Calculated properties

In₃PAs₂ in #20, (110)-oriented surface, 17.1 Å film
functional: HSEsol
calculated bandgap energy: 1.4 eV
observed: bulk In3PAs2 (alloy, F-43m): band gap = 0.7 eV (0 K, transmission edge and photoluminescence)

GeSiO4 in P-421m, (001) surface, 11.1 Å film
functional: HSE06@PBE
calculated bandgap energy: 2.8 eV

L10 PdPt
functional: r²SCAN
calculated bandgap energy: 0.0 eV

In₂Ga₂Te₃S in #160
functional: PBEsol+D3(BJ)
calculated bandgap energy: 0.4 eV

In₂AlP₂As in #8, (010)-oriented surface, 4.1 Å film
functional: PBE0@PBE
calculated bandgap energy: 3.3 eV

Sb₂Se₃ in #62, atomically thin sheet, 4 layers
functional: HSE06@PBE
calculated bandgap energy: 1.2 eV
observed: bulk Sb2Se3 (orthorhombic, Pnma): band gap = 1.2 eV

In5GaAl4P4As6 in Pm
functional: GGA-PBEsol
calculated bandgap energy: 0.6 eV

K3BrI2 in P-3m1
functional: GGA-PBE
calculated bandgap energy: 3.8 eV

MgTa₂O₆ in #136, (001)-oriented surface, 4.6 Å film
functional: PBE0@PBE
calculated bandgap energy: 4.4 eV
observed: bulk MgTa2O6 (P42/mnm): band gap = 4.28 eV (absorption edge in optical transmission)

Sr6N2BiSb in Fm-3m
functional: PBE+D3(BJ)
calculated bandgap energy: 0.3 eV

NbW₂ in #69
functional: vdW-DF-cx
calculated bandgap energy: 0.0 eV

Mg₂AsCl in #160, (112̄0)-oriented surface, 8.7 Å film
functional: HSE
calculated bandgap energy: 1.6 eV